Calculated properties

[SevenNet-l3i5 (machine-learned potential)] Co2Zr2PSb(11-20) (R3m), 6.3-Å-thick slab: surface energy = 1.52 J/m2
[DFT (PBEsol)] Nb2CN (Imm2), B replacing C, 25% B-doped: density of states within about 0.4 eV of the Fermi level = 0.585 states/eV per atom
[DFT (PBEsol)] Ge(0001) (P6_3/mmc), 5.0-Å-thick slab: density of states within about 0.2 eV of the Fermi level = 0.318 states/eV per atom
[SevenNet-0 (machine-learned potential)] SnZrBa2O6 (P4/mmm): volume = 15.1 Å³/atom
[DFT (PBEsol)] CoRuGeSi, (100) surface slab, ~14 Å thick, indexed on the ordered crystal's axes: work function = 4.41 eV
[DFT (PBE)] Ni2Fe3, (110) surface slab, film thickness ~8 Å, {321}-oriented with respect to the parent cubic axes, Mn in place of the outermost Fe: work function = 4.24 eV
[DFT (LDA)] CdI2-type FeBr2, two-dimensional (2D) nanosheet, 3L: net moment = 1.33 μB/atom
[HSE06@PBE] Pb2STe (R-3m): theoretical widest gap near the Fermi level = 0.957 eV, theoretical gap between filled and empty levels = 0.957 eV
[DFT (LDA)] Ti2O, (10-11) film, about 11 Å thick, with Ag for the outermost Ti: work function = 4.64 eV
[PBE+D3(BJ)] ZrHf2S6 (P-3m1), As replacing S (site 1 of 3), substituted fraction x = 1/24 (remark: doubtful: the moment doesn't fit the electron count, so bands are partly filled on this k-mesh): net spin moment of the cell = 0.624 μB, largest spin moment on one atom = 0.107 μB
[r2SCAN+D3(BJ)] SiH (P-3m1): volume = 15.9 Å³/atom; vs experimental value: volume 17.15 Å³/atom (diffraction)
[DFT (PBEsol)] Ba2TiSnO6 (Fm-3m), neutral Ba vacancy, 30-atom cell: mean outward shift of the defect site's first shell of neighbours = 0.046 Å, largest shift of a host atom = 0.092 Å
[DFT (PBE)] wurtzite GaP(10-10), 10.1-Å-thick slab: ionization energy = 5.26 eV; vs experimental value: GaP (F-43m): ionisation energy 6.05 eV
[DFT (PBEsol)] Ge3C(11-20) (P6_3mc), 7.3-Å-thick slab: ionization energy = 4.24 eV
[rVV10] InGaSSe (P63mc), sheet, 1 layer: electron affinity = 4.71 eV
[DFT (PBEsol)] Sn6CuAu5 (P-3m1): energy of formation = -0.21 eV/atom
[HSE06@PBE] PbSO3 (P21/m), (010) surface, 5.3 Å film: theoretical band gap = 4.39 eV
[DFT (LDA)] WTaO4(0 1 0) (Cmmm), 10.7-Å-thick slab (remark: doubtful: it includes the strain energy of another functional's geometry): surface energy = 1.77 J/m2
[PBE+D3(BJ)] AgLi5AlSn (R3m), Mg substituting for Ag, 1 in 4 (remark: doubtful: it includes the strain energy of another functional's geometry): substitution energy = 0.13 eV
[PET-MAD-S 1.6 (machine-learned potential)] fcc Mg(3 1 1), 6.8-Å-thick slab: surface energy = 0.83 J/m2; vs experimental value: Mg (P63/mmc): mean surface energy 0.79 J/m²
[PET-OMat-S (machine-learned potential)] MgCu4Sn (F-43m), neutral Mg vacancy, 24-atom cell, from the pure elements: defect formation energy = 1.50 eV
[DFT (r2SCAN)] HgCd4MgSe3S3 (Cm): volume = 26.8 Å³/atom
[HSE06@PBE] monoclinic InSe: theoretical smallest direct gap = 1.660 eV; vs experimental value: InSe (rhombohedral, R3m): smallest direct gap 1.35 eV
[LAK] Al3In3P3SbAs2 (P31m) (remark: doubtful: it includes the strain energy of another functional's geometry): energy of formation = -0.41 eV/atom
[hybrid DFT (HSE06)] Bi5SbSe9, two-dimensional (2D) nanosheet: theoretical band gap = 1.19 eV
[DFT (PBEsol)] cubic perovskite NbKO3: volume = 12.7 Å³/atom; vs experimental value: NbKO3 (P4mm): volume 12.98 Å³/atom (diffraction)
[DFT (PBEsol)] B2PN (Cm): hole mass (harmonic mean over directions) = 0.478 m_e, shear modulus (Hill average) = 218.8 GPa, Young's modulus (Hill average) = 502.4 GPa, highest zone-centre vibration of the computed cell = 1033 cm⁻¹, energy of mixing from BN and BP in the P63mc structure = 388.6 meV/atom, Poisson's ratio (Hill average) = 0.148
[vdW-DF-C09] GeSb2Se4, neutral Se vacancy (site 3 of 4) in a sheet, 28-atom cell, from the pure elements (remark: doubtful: it includes the strain energy of another functional's geometry): defect formation energy = 1.83 eV
[DFT (PBEsol)] CuAl(11-20) (P-6m2), 8.3-Å-thick slab (remark: doubtful: the k-mesh, or the interpolation on it, may be too coarse): surface energy = 1.29 J/m2
[DFT (r2SCAN)] Cd2CaC3N6(0 1 0) (C2/m), 16.0-Å-thick slab: electron affinity = 2.53 eV
[HSE06@PBE] Sn2GeSeTe2 (P3m1): theoretical smallest direct gap = 0.586 eV
[rVV10] r-BN, neutral vacancy on the N sublattice, periodic cell with 50 atoms: theoretical widest gap near the Fermi level = 2.515 eV, theoretical gap between filled and empty levels = 0.212 eV; vs experimental value: undoped BN (3-layer polytype, R3m): optical gap 5.95 eV (8 K, micro-photoluminescence)